DFT results

DFT-PBEsol predicts that Cd2Zn4SSe5 in Cm has a mean atomic volume of 24 A^3/atom.
r2SCAN+rVV10 predicts that HgIrF6 in No. 148 has a mean atomic volume of 14 A^3/atom.
DFT-HSE06 predicts that cubic perovskite SrTaO3 in No. 221 (under biaxial strain of +4.5% in the (110) plane) has a mean atomic volume of 14 A^3/atom.
DFT-PBEsol gives KInO2 in R-3m a mean atomic volume of 14 A^3/atom.
SevenNet-0 (machine-learned potential) gives ordered ZnW0.5Mo0.5N2 in No. 187 a mean atomic volume of 10 A^3/atom.
SevenNet-l3i5 (machine-learned potential) gives PrAg7O12 in No. 204 a mean atomic volume of 13 A^3/atom.
In experiments on BaAu (Pnma), the volume is 32.83 Å³/atom (diffraction). PET-MAD-S 1.6 (machine-learned potential) predicts that BaAu in No. 221 has a mean atomic volume of 31 A^3/atom.
DFT-r2SCAN predicts that CuGa4MnSe8 in No. 160 (under biaxial strain of +4.5% in the (0001) plane) has a mean atomic volume of 23 A^3/atom.
Experimentally, C18Br6 (Fdd2) at ambient pressure has a volume of 19.28 Å³/atom (150 K, diffraction). HSE06+D3(BJ) predicts that C18Br6 in No. 43 (3 GPa) has a mean atomic volume of 16 A^3/atom.
DFT-r2SCAN predicts that Co3Pt5 in Cmmm (no spin) has a mean atomic volume of 13 A^3/atom.
SevenNet-0 (machine-learned potential) predicts that W2B3 in No. 44 (under biaxial strain of +1% in the (100) plane) has a mean atomic volume of 10 A^3/atom.
PET-OMAD-S+D3(BJ) (machine-learned potential) gives NbNO2F6 in No. 12 a mean atomic volume of 15 A^3/atom.
Experimentally, unstrained La2CuO4 (Cmce) has a volume of 13.63 Å³/atom (diffraction). DFT-PBEsol gives La2CuO4 in Cmce (+1.5% uniaxial strain along [010]) a mean atomic volume of 13 A^3/atom.
DFT-PBEsol predicts that Hf2FeSi in No. 59 has a mean atomic volume of 16 A^3/atom.
DFT-PBEsol predicts that Cs2Na2HfS4 in C222 has a mean atomic volume of 33 A^3/atom.
DFT-r2SCAN gives PbGe3Te4 in Cm a mean atomic volume of 30 A^3/atom.
DFT-PBEsol gives MgTaPtAu in No. 129 a mean atomic volume of 16 A^3/atom.
DFT-r2SCAN gives Lu4FeMg3 in No. 123 a mean atomic volume of 23 A^3/atom.
DFT-PBEsol predicts that discandium carbide (Sc2C) in No. 164 (4 GPa) has a mean atomic volume of 17 A^3/atom.
DFT-r2SCAN gives ordered In0.5Ga0.25Al0.25Sb in No. 38 (under biaxial strain of -0.5% in the (001) plane) a mean atomic volume of 32 A^3/atom.
When C4H10Cl2N6O4Zn (P21/c) at ambient pressure is measured, the volume is 10.23 Å³/atom (diffraction). DFT-PBEsol predicts that C4H10Cl2N6O4Zn in No. 14 (2 GPa) has a mean atomic volume of 9 A^3/atom.
DFT-r2SCAN predicts that MgHf2C in No. 160 has a mean atomic volume of 18 A^3/atom.
WC predicts that half-Heusler TiPtGe has a mean atomic volume of 17 A^3/atom.
DFT-r2SCAN predicts that Cd2GeSe4 in No. 40 has a mean atomic volume of 28 A^3/atom.
DFT-r2SCAN gives CaTiAs2O8 in No. 12 a mean atomic volume of 13 A^3/atom.
rev-vdW-DF2 gives ordered Sn0.625Ge0.375O in No. 99 (under biaxial strain of +1.5% in the (001) plane) a mean atomic volume of 17 A^3/atom.
MACE-MPA-0 (machine-learned potential) gives Tl2BaPtO4 in No. 119 a mean atomic volume of 19 A^3/atom.
DFT-r2SCAN predicts that FeSi-type chromium monogermanide (uniaxially strained by -0.75% along [111]) (remark: doubtful) has a mean atomic volume of 14 A^3/atom.
MACE-MPA-0 (machine-learned potential) gives ordered Mg0.25Cd0.25Zn0.5O in No. 6 (under biaxial strain of -1% in the (010) plane) a mean atomic volume of 13 A^3/atom.
TM gives LaTlInYSe4 in No. 10 a mean atomic volume of 29 A^3/atom.
DFT-HSE06 predicts that Sc3CoAl3Ge2 in No. 189 has a mean atomic volume of 17 A^3/atom.
PET-OMAD-S (machine-learned potential) gives RbBeAs in No. 194 a mean atomic volume of 24 A^3/atom.